DFT results

## cubic AsNiSe (P213)
DFT (LDA) results
atomic volume: 15.7 Å³ per atom
measured: volume = 16.66 Å³/atom (diffraction)

## Ag3Cu3Sn2 (P-6m2)
DFT-PBE results
atomic volume: 17.6 Å³ per atom